At the GGA-PBE level, trisilicon tetranitride [P31c] (on the lattice of Ge3N4) shows a calculated band gap of 2.89 eV. When unstrained Si3N4 (P31c) is measured, the optical gap is 5.6 eV (powder, diffuse reflectance edge). According to GGA-PBEsol, CdNiTe2 [R-3m] has a calculated band gap of 0.00 eV. At the PBE0@PBE level, Sn3GeSi2N8 [Pm] (+0.75% biaxial strain in the (100) plane) shows a calculated band gap of 3.21 eV. According to DFT-LDA, Al2B2N3Sb [Amm2] (at 8 GPa) has a calculated band gap of 0.00 eV. According to PBE0, dipotassium tritelluride [Pnma] (+1.2% shear strain between [010] and [001]) has a calculated band gap of 2.08 eV. According to GGA-PBE, Ba2Zr6BCl17 [I4/m] (at 1.5 GPa) has a calculated band gap of 1.11 eV. At the HSE06@PBE level, BaZnF4 [Cmc21] shows a calculated band gap of 7.14 eV. At the PW91 level, h-BN [P63/mmc] (-0.8% uniaxial strain along [11-20]) shows a calculated band gap of 3.54 eV. Measurements on unstrained BN (hexagonal, P63/mmc) find a band gap of 5.95 eV. According to r²SCAN, a two-dimensional structure of Bi2Al2As3I3 has a calculated band gap of 1.16 eV. According to DFT-LDA, TiSi2N4 [I-42d] (on the lattice of GeSi2N4) has a calculated band gap of 2.24 eV. At the revTPSS level, Ag5AuSn2 [Amm2] shows a calculated band gap of 0.00 eV. According to AM05+SOC, tetragonal perovskite barium titanium oxide has a calculated band gap of 1.75 eV. When BaTiO3 (P4mm) is measured, the band gap is 3.3 eV (n-type). At the GGA-PBEsol level, TiTaNbMo3 [Cmm2] shows a calculated band gap of 0.00 eV. According to GGA-PBE, Pb2ZrTiO6 [P4mm] has a calculated band gap of 1.62 eV. At the DFT-LDA level, Ga4TeSe2S [Cm] (-1.2% biaxial strain in the (001) plane) (remark: doubtful: the gap is so narrow that the bands may be crossed or inverted) shows a calculated band gap of 0.07 eV. According to r²SCAN, HfTiO4 [Pc] (-1.6% biaxial strain in the (001) plane) has a calculated band gap of 3.40 eV. Experiment gives HfTiO4 (orthorhombic, Pbcn) an optical gap of 3.42 eV (nanostructure, nanocrystalline sputtered film, allowed indirect transition, optical transmission). At the HSE level, SiZrCrN3 [P3m1] shows a calculated band gap of 0.00 eV. According to optB88-vdW, Si4GeC2Sn [Pm] (+3% biaxial strain in the (100) plane) has a calculated band gap of 0.00 eV. At the HSE06@PBE level, In2SeS [Pmn21] shows a calculated band gap of 1.86 eV. According to GGA-PBE, SnSi5C6 [P3m1] (-4.5% uniaxial strain along [0001]) has a calculated band gap of 0.72 eV. At the GGA-PBEsol level, MoCoSi [F-43m] (-3% biaxial strain in the (001) plane) shows a calculated band gap of 0.00 eV. According to HSE, Hf2ZrTiO8 [Pmm2] has a calculated band gap of 3.80 eV. At the GGA-PBE level, ScCo4Si [P-6m2] (-1.2% biaxial strain in the (0001) plane) shows a calculated band gap of 0.00 eV. At the GGA-PBE level, FeCo2Pd [P-6m2] shows a calculated band gap of 0.00 eV.